Computed values

Calculations on Pb3Zn3Se5Te [P3m1] with DFT-PBEsol yield an atomic volume of 30.0 Å^3/atom.
Calculations on CuBiW2O8 [P1] (ε_biax = +1% in the (001) plane) with DFT-r2SCAN yield an atomic volume of 13.4 Å^3/atom. Experiment gives unstrained CuBiW2O8 (P1) a volume of 13.12 Å³/atom (diffraction).
With PET-MAD-S 1.6 (machine-learned potential), we obtain for In5GaAs3Sb3 [P3m1] an atomic volume of 30.7 Å^3/atom.
Calculations on LiAlS2 [P-4m2] with DFT (LDA) yield an atomic volume of 18.9 Å^3/atom.
Calculations on Mg2SnO4 [Cmc2_1] (5 GPa) with DFT-PBEsol yield an atomic volume of 10.3 Å^3/atom.
With r2SCAN+SOC, we obtain for ordered Cs0.5Rb0.5CaAs [P4mm] an atomic volume of 36.2 Å^3/atom.
Calculations on ordered Hf0.25Ti0.75O2 [Pm] with DFT-r2SCAN yield an atomic volume of 17.5 Å^3/atom.
With DFT-HSE06, we obtain for ordered Ga0.5Al0.5N [R-3m] (12 GPa) an atomic volume of 8.4 Å^3/atom.
Calculations on stannite Cu2ZnGeS4 [I-42m] with rev-vdW-DF2 yield an atomic volume of 19.1 Å^3/atom.
With PET-OMat-S (machine-learned potential), we obtain for ordered CoAsSe0.25S0.75 [R3] an atomic volume of 14.9 Å^3/atom.
With N12, we obtain for chalcopyrite AgGaS2 [I-42d] (-1.5% uniaxial strain parallel to [001]) an atomic volume of 21.0 Å^3/atom. Experimentally, unstrained AgGaS2 (I-42d) has a volume of 21.15 Å³/atom (diffraction).
With SCAN, we obtain for ordered PtGe0.5Si0.5 [Pmn2_1] an atomic volume of 15.3 Å^3/atom.
Calculations on ordered Ge0.25Si0.75 [Fmm2] with PET-OMAD-S (machine-learned potential) yield an atomic volume of 21.8 Å^3/atom.
Calculations on GeSi8C [R3m] (ε_biax = +1% in the (10-10) plane) with DFT-HSE06 yield an atomic volume of 18.6 Å^3/atom.
Calculations on CaZnAg4 [F-43m] with r2SCAN-L yield an atomic volume of 20.3 Å^3/atom.
With DFT-PBEsol, we obtain for TaPt2Cu [Pmmm] an atomic volume of 14.6 Å^3/atom.
With PET-OMat-S (machine-learned potential), we obtain for SrAuAs [Cmcm] an atomic volume of 26.9 Å^3/atom.
Calculations on VCuNi [P-6m2] with DFT-HSE06 yield an atomic volume of 11.7 Å^3/atom.
With DFT-r2SCAN, we obtain for Li2Ga [Cmcm] an atomic volume of 15.3 Å^3/atom. As measured, it has a volume of 15.83 Å³/atom (diffraction).
Calculations on Ba2LaTaO6 [C2/m] (-1% biaxial strain in the (001) plane) with PET-OMAD-S (machine-learned potential) yield an atomic volume of 16.0 Å^3/atom.
With r2SCAN+SOC, we obtain for In2AlAsSb2 [P3m1] an atomic volume of 30.9 Å^3/atom.
Calculations on HfIn3N4 [Pm-3m] (ε_biax = -0.8% in the (110) plane) with DFT-r2SCAN yield an atomic volume of 12.7 Å^3/atom.
With DFT (LDA), we obtain for AgHg2InSe4 [I-42m] (ε_biax = -3% in the (001) plane) an atomic volume of 26.7 Å^3/atom.
With rev-vdW-DF2, we obtain for Ta4NbW [C2/m] (ε_biax = +1.6% in the (010) plane) an atomic volume of 17.9 Å^3/atom.
Calculations on CaMg2AsP [P3m1] (3 + 3 superlattice) with PET-MAD-S 1.6 (machine-learned potential) yield an atomic volume of 22.4 Å^3/atom.
With DFT-PBEsol, we obtain for Ca2O2Cl3 [C2/m] an atomic volume of 21.7 Å^3/atom.
With PET-MAD-S 1.6 (machine-learned potential), we obtain for B4N2PAs [Pmm2] an atomic volume of 9.2 Å^3/atom.
Calculations on ordered LaW2Si0.5Ge1.5C [I4mm] (-1.6% uniaxial strain parallel to [110]) with DFT-PBEsol yield an atomic volume of 16.3 Å^3/atom.
With r2SCAN+rVV10, we obtain for ordered Sc3Pd2Al0.5In0.5 [I4/mmm] an atomic volume of 18.7 Å^3/atom.
With DFT-HSE06, we obtain for LiNi2Sb [Fm-3m] an atomic volume of 13.0 Å^3/atom.
With DFT-PBEsol, we obtain for Mg3Ca [Fm-3m] an atomic volume of 25.5 Å^3/atom.
With DFT-PBEsol, we obtain for α-NbPd3 (ε_biax = -1.5% in the (110) plane) an atomic volume of 14.7 Å^3/atom. Experimentally, unstrained NbPd3 (I4/mmm) has a volume of 14.90 Å³/atom (diffraction).